Computed values

Zr5Te [Cmmm, No. 65], at 8 GPa / HISS / mean atomic volume 21.1 Å³/atom
BaAgP [P-6m2, No. 187], -4.5% strain applied along the [0001] axis / HSE06 hybrid DFT / mean atomic volume 25.4 Å³/atom; vs measured: unstrained BaAgP (P63/mmc): volume 25.76 Å³/atom (diffraction)
CuO [P3221] / r2SCAN+D3(BJ) / mean atomic volume 9.2 Å³/atom; vs measured: CuO (C2/c): volume 9.85 Å³/atom (diffraction)
ScTi7 [P-6m2, No. 187] / r2SCAN meta-GGA / mean atomic volume 18.0 Å³/atom
cubic double perovskite Ba2ScTaO6 / HSE06 hybrid DFT / mean atomic volume 13.9 Å³/atom
MgGa2HfO6 [R3, No. 146] / MACE-MPA-0 (machine-learned potential) / mean atomic volume 10.8 Å³/atom
CoGaGe [F-43m, No. 216] / PET-OMAD-S (machine-learned potential) / mean atomic volume 14.4 Å³/atom
Zn3Se2Te [Imm2, No. 44], (001) in-plane biaxial strain of -3% / r2SCAN meta-GGA / mean atomic volume 23.9 Å³/atom
KCuSe [P-6m2, No. 187] / HSE06 hybrid DFT / mean atomic volume 24.7 Å³/atom; vs measured: KCuSe (P63/mmc): volume 24.06 Å³/atom (diffraction)
TlPS3 [Immm, No. 71] / DFT-LDA / mean atomic volume 21.9 Å³/atom; vs measured: volume 24.65 Å³/atom (diffraction)
antifluorite magnesium silicide, -1.2% strain applied along the [001] axis / DFT (PBEsol) / mean atomic volume 20.9 Å³/atom; vs measured: unstrained Mg2Si (Fm-3m): volume 21.34 Å³/atom (diffraction)
SiSn [R-3m] / GFN1-xTB (tight binding) / mean atomic volume 26.5 Å³/atom
Mg4CoNiO6 [C2/m, No. 12] / r2SCAN meta-GGA / mean atomic volume 9.3 Å³/atom
TaVGe [P4/nmm, No. 129] / r2SCAN+D3(BJ) / mean atomic volume 14.9 Å³/atom
BeZn3S4 [R3m, No. 160] / r2SCAN meta-GGA / mean atomic volume 18.3 Å³/atom
Co6Zn3Si2Ge [Cmmm] / DFT (PBEsol) / mean atomic volume 11.0 Å³/atom
CsLiGeF6 [P312, No. 149], (0001) in-plane biaxial strain of -1.5% / HSE06 hybrid DFT / mean atomic volume 16.8 Å³/atom
Cd6PtAg [Amm2, No. 38] / r2SCAN+D3(BJ) / mean atomic volume 20.1 Å³/atom
lithia (Li2O) [Pnma, No. 62], +0.5% strain applied along the [010] axis / DFT (PBEsol) / mean atomic volume 7.6 Å³/atom; vs measured: unstrained Li2O (Fm-3m): volume 8.23 Å³/atom (diffraction)
yttrium disilicide (YSi2) [I4/mmm, No. 139] / OFR2 / mean atomic volume 21.5 Å³/atom; vs measured: YSi2 (P6/mmm): volume 17.53 Å³/atom (diffraction)
YMo2B6 [P6/mmm, No. 191] / optB86b-vdW / mean atomic volume 9.6 Å³/atom
Na2YSbTe4 [P2/m] / DFT (PBEsol) / mean atomic volume 30.8 Å³/atom
ordered GaP0.4As0.2Sb0.4 [I-4m2, No. 119] / PET-MAD-S 1.6 (machine-learned potential) / mean atomic volume 24.0 Å³/atom
La3Y3InGa2Ge3 [C2], +3% biaxial strain in the (001) plane / DFT (PBEsol) / mean atomic volume 26.4 Å³/atom
MnCo [Pmma, No. 51], at 4 GPa / r2SCAN meta-GGA / mean atomic volume 9.9 Å³/atom
Cu2HgCl3I [P1, No. 1] / GFN1-xTB (tight binding) / mean atomic volume 27.4 Å³/atom
AlB2-type TaB2 [P6/mmm], +1.2% biaxial strain in the (10-10) plane / DFT (PBEsol) / mean atomic volume 9.2 Å³/atom; vs measured: unstrained TaB2 (P6/mmm): volume 8.93 Å³/atom (diffraction)
AgLaO2 [R-3m, No. 166] / DFT (PBEsol) / mean atomic volume 18.9 Å³/atom
CaCuO2 [Cmmm, No. 65] / r2SCAN+rVV10 / mean atomic volume 11.5 Å³/atom
ordered Zn2AsI0.5Br0.5 [I-4, No. 82], (100) in-plane biaxial strain of -0.8% / MACE-MPA-0 (machine-learned potential) / mean atomic volume 27.3 Å³/atom
CaGaAlSe2S2 [P21] / r2SCAN meta-GGA / mean atomic volume 24.5 Å³/atom
TiNiCuAl [F-43m], at 8 GPa / DFT (PBEsol) / mean atomic volume 12.2 Å³/atom